Within DFT-HSE06, ordered La2Ru2Al0.5Ga0.5 in C2, no. 5 (-2.4% biaxial strain in the (100) plane) is found to have a calculated bandgap energy of 0.00 eV.
RhSi4O10 in P4/ncc, no. 130 was studied in rVV10, where its formation energy per atom equals -2.30 eV atom⁻¹.
Within PBEsol+DMFT, NbSiSe in P4/nmm, no. 129 is found to have a maximum dynamically screened moment of a d shell in the paramagnetic state of 0.093 Bohr magnetons, a highest instantaneous on-site magnetic moment of the d electrons of 1.705 Bohr magnetons and a quasiparticle mass enhancement factor m*/mb of 1.093.
TiMnIrRu in P42/mmc was studied in PBEsol+DMFT, where its maximum dynamically screened moment of a d shell in the paramagnetic state equals 3.530 Bohr magnetons and its highest instantaneous on-site magnetic moment of the d electrons equals 3.709 Bohr magnetons.
Within DFT-PBEsol, PbMn5S6 in P3m1 is found to have a total magnetic moment per atom of 1.92 μB per atom.
Within DFT-r2SCAN, Tl2PuCl6 in P-3m1 (remark: doubtful) is found to have an orientationally averaged effective hole mass (harmonic average) of 2.371 m0.
Within DFT (LDA), AgYSe2 in C2/m, no. 12 (on the lattice of YAgS2) is found to have an electron effective mass m* of 0.94 m0.
Within HSEsol, AlCr2YO6 in R3, no. 146 (R3 order with 50% unlike pairs) (remark: not the ground state; doubtful: it includes the strain energy of another functional's geometry) is found to have an energy relative to the R3 ordering with 100% unlike pairs of -12.03 meV/atom.
ordered In0.2Al0.4Ga0.4Sb in Cm, no. 8 (Cm order) was studied in DFT-r2SCAN, where its electron effective mass m* equals 0.06 m0.
Within r2SCAN-L, TaMoS4 in P-6m2, no. 187 is found to have a density of states within about 0.2 eV of the Fermi energy of 0.412 states/eV per atom.
Within MS-B86bl, CdTi2Mo in P4/mmm is found to have a volume of 17.3 Å^3/atom.
Within MS2, SnFe in P6/mmm, no. 191 is found to have a calculated bandgap energy of 0.00 eV. Measurements on it find a band gap of 0 eV (metallic, no gap).
ordered GaSe0.2S0.8 in Immm, no. 71 was studied in DFT-r2SCAN, where its volume equals 18.3 Å^3/atom.
Within DFT-r2SCAN, WMgBa2O6 in P4/mmm, no. 123 (P4/mmm order with 67% unlike pairs) is found to have a volumetric mass density of 7.079 g/cm3 and an average nearest-neighbour interatomic distance of 2.130 Å.
Within DFT-r2SCAN, FeHfBC in P4/nmm, no. 129 (remark: not the ground state) is found to have a total magnetic moment per atom of 0.38 μB per atom.
A15 V3Si (+1.5% uniaxial strain along [111]) was studied in LAK, where its density of states within about 0.2 eV of the Fermi energy equals 1.339 states/eV per atom.
CoNbTaTi in F-43m, no. 216 was studied in DFT-HSE06, where its calculated bandgap energy equals 0.00 eV.
rock salt TiC was studied in GFN1-xTB (tight binding), where its volume equals 9.8 Å^3/atom. Experimentally, it has a volume of 10.13 Å³/atom (diffraction).
SnCr7 in Pm-3, no. 200 was studied in DFT (LDA), where its Poisson's ratio (Hill) equals 0.300, its polycrystalline longitudinal elastic wave velocity vl equals 6.422 km s⁻¹, its transverse acoustic velocity vT in polycrystalline form equals 3.435 km s⁻¹ and its Debye temperature from elastic constants equals 497.4 K.
Al5As2Sb3 in R-3m was studied in DFT-r2SCAN, where its volume equals 21.3 Å^3/atom.
PbNb5 in Cmmm, no. 65 (-0.5% biaxial strain in the (010) plane) was studied in DFT-HSE06, where its volume equals 18.5 Å^3/atom.
USbBi in P4/nmm, no. 129 (+3.6% biaxial strain in the (001) plane) was studied in LDA (VWN), where its total magnetic moment per atom equals 0.00 μB per atom.
Zn3CdGeO6 in R3m, no. 160 was studied in SevenNet-l3i5 (machine-learned potential), where its second-order elastic constant C11 equals -1.13 GPa, its second-order elastic constant C12 equals 273.6 GPa, its second-order elastic constant C13 equals 110.6 GPa, its second-order elastic constant C33 equals 232.7 GPa and its second-order elastic constant C44 equals 25.53 GPa.
Within EAM (force field), Ag4Ni5 in I4/mmm, no. 139 is found to have a second-order elastic constant C44 of 53.90 GPa, a Poisson's ratio (Hill) of 0.379, a polycrystalline longitudinal elastic wave velocity vl of 4.133 km s⁻¹, a transverse acoustic velocity vT in polycrystalline form of 1.827 km s⁻¹ and a Debye temperature from elastic constants of 253.5 K.
Within MACE-MPA-0 (machine-learned potential), Lu5SbBi4 in I4/m, no. 87 is found to have a volume of 29.5 Å^3/atom.
Within DFT-PBEsol, InTi2N MAX phase (-1.6% uniaxial strain along [1-100]) is found to have a density of states within about 0.2 eV of the Fermi energy of 0.520 states/eV per atom, an energy relative to the unstrained structure of 2.451 meV/atom and a uniaxial stress σ (positive in tension) of -3.629 GPa.
Within HSE06+BSE, FeRb2F5 in P4/mmm, no. 123 is found to have a binding energy of the lowest zero-momentum exciton of 2.286 eV and an EX (lowest bright state) of 3.362 eV.
Sn4BiAs2 in P1 was studied in BEEF-vdW, where its density of states within about 0.4 eV of the Fermi energy equals 0.285 states/eV per atom.
Within HSEsol, C7Br5N in Pc, no. 7 is found to have a calculated direct band gap of 3.870 eV.
Within DFT-r2SCAN, α-Ta3Ge (+3% biaxial strain in the (001) plane) is found to have an a of 10.67 Å, a c-axis length of 5.062 Å, a volumetric mass density of 14.19 g/cm3, an average nearest-neighbour interatomic distance of 2.638 Å, a minimum first-shell distance around Ge of 2.618 Å and a distance from Ge to its farthest first-shell neighbor of 2.978 Å. Experiment gives unstrained Ta3Ge (Fe3P type, I-4) a density of 14.83 g/cm³ (X-ray density, X-ray powder diffraction). Experiment gives unstrained Ta3Ge (high-temperature, Fe3P type, I-4) a = 10.36, c = 5.16 Å.
Within HSEsol, RhZr3 in Pm-3n, no. 223 (on the lattice of Nb3Rh) is found to have a calculated bandgap energy of 0.00 eV. In experiments on unstrained RhZr3 (phase not stated), the band gap is 0 eV (a metal, no gap).
SiCP2 in P2/m, no. 10 was studied in DFT-HSE06, where its calculated bandgap energy equals 0.00 eV.